First-principles data

Calculations on the (110) surface of YMg16Al12 (I-43m) with r2SCAN yield a work function of 3.78 eV.
With PBEsol, we obtain for cubic CoGeLiTi (F-43m) a volume per atom of 11.9 Å³ per atom.
With r2SCAN+rVV10, we obtain for orthorhombic Ir2Te2V (Pbam) a volume per atom of 20.1 Å³ per atom.
Calculations on orthorhombic F48Fe15MgRb16 (Fmmm) with r2SCAN+U yield a net spin moment of 0.05 Bohr magnetons per atom.
Calculations on hexagonal B53LiY27 (P-6m2) with r2SCAN yield a volume per atom of 12.3 Å³ per atom.
Calculations on the (010) face of orthorhombic Al2Mo (Cmcm) (slab: large) with r2SCAN yield a r²SCAN ΔE_ads(C) of 2.14 eV, a r²SCAN ΔE_ads(O) of -0.65 eV and a r2SCAN-calculated ΔΔE_ads(C − O) of 2.79 eV.
Calculations on orthorhombic MgPt5 (Cmmm) with r2SCAN yield a calculated density of 18.21 g/cm3, a ΔE vs. competing phases of 1 meV atom⁻¹, a cohesive energy per atom of 5.46 eV per atom and a density of states at the Fermi level of 0.74 per eV per atom.
With PBEsol, we obtain for ilmenite-type magnesium titanate a volume per atom of 10.2 Å³ per atom. Measurements on MgTiO3 (R-3) find a volume of 10.25 Å³/atom (diffraction).
Calculations on CuHg2AlTe4 (Pmn21) with HSE06+D3 yield a calculated bandgap energy of 1.19 eV.
Calculations on triclinic O16ReZn7 (P1) with r2SCAN (remark: the magnetic order is undecided) yield a net spin moment of 0.04 Bohr magnetons per atom.
Calculations on orthorhombic CoCu3Y4 (Pmm2) with r2SCAN yield a ΔE_f of -0.18 eV per atom.
With HSEsol, we obtain for SrCu2GeSe4 (Ama2) a net spin moment of 0.00 Bohr magnetons per atom.